First-principles data

crystal  space group  system  theory  remark  result  measured
Mg4Ti2O5N  P-3m1  -  r²SCAN  -  calculated density 4.21 g cm⁻³; formation energy with respect to competing phases 13 meV atom⁻¹; cohesive energy E_c 5.69 eV per atom; total density of states (TDOS) at E_F 0.13 per eV per atom  -
Cu2NiO3  Pmmn  -  Boltzmann equation in r2SCAN+U  without scattering by spins  ratio of maximum to minimum directional lattice thermal conductivity at room temperature from the Boltzmann transport equation with r2SCAN+U 1.63; lattice thermal conductivity along the least conductive direction at room temperature (BTE, r2SCAN+U) 15.59 W m-1 K-1; mean phonon thermal conductivity κ_ph at room temperature calculated using r2SCAN with a Hubbard U correction 20.4 W m-1 K-1  -
sodium cadmium phosphide (Na4CdP2)  I2_12_12_1  -  G₀W₀@r2SCAN (with r2SCAN's spin-orbit coupling added)  -  calculated spin-orbit-corrected G0W0 minimum direct gap 1.37 eV; calculated G₀W₀+SOC gap difference E_g(direct) − E_g(fundamental) 0.00 eV  -
Ti2CH2  P-3m1  -  r2SCAN+D4  -  G 141 GPa; Young's modulus E 341 GPa  -
KGeTaO5  Pna2_1  -  r²SCAN  -  volume per atom 15 Å³/atom  volume = 15.31 Å³/atom (diffraction)
Y5Bi2O6F9  Pc  temperature: 300  Boltzmann equation in PET-MAD, on a structure that the potential relaxed and DFT didn't  -  direction-averaged lattice thermal conductivity at room temperature from the phonon BTE with a machine-learning interatomic potential 1.39 W m-1 K-1; highest principal lattice thermal conductivity at room temperature from the Peierls–Boltzmann equation with a machine-learned force field 1.81 W m-1 K-1; MLIP-BTE phonon thermal conductivity at room temperature, minimised over all directions 1.14 W m-1 K-1; max-to-min anisotropy ratio of the phonon thermal conductivity at room temperature from BTE calculations with a machine-learned force field 1.59; mean phonon thermal conductivity κ_ph at room temperature for isotopically pure material (Boltzmann transport, machine-learned force field) 1.39 W m-1 K-1; average phonon linewidth-to-frequency ratio at room temperature from the Boltzmann transport equation with a machine-learned interatomic potential 4.50 %  -
TiGe7O16  P-4  -  HSE  -  calculated band gap with SOC 5.73 eV; calculated density 3.25 g cm⁻³; formation energy with respect to competing phases 22 meV atom⁻¹  -
potassium lithium vanadium oxide (K2LiVO4)  C2/m  -  r²SCAN  -  total magnetic moment per atom 0.0 μB/atom  -
intermetallic Rh3Ga7  Im-3m  -  r²SCAN  -  volume per atom 17 Å³/atom  -
CsBa2Bi4O12  P4/mmm  -  r2SCAN+rVV10  -  volume per atom 16 Å³/atom  -
barium lead sulfide (Ba3PbS4)  Pm-3m  -  a fit to the RPA's screening (on r2SCAN's bands)  -  screening parameter μ 1.19 Å⁻¹  -
tungsten molybdenum boride (WMoB8)  P-6m2  -  r²SCAN  -  G 227 GPa; Young's modulus E 544 GPa  -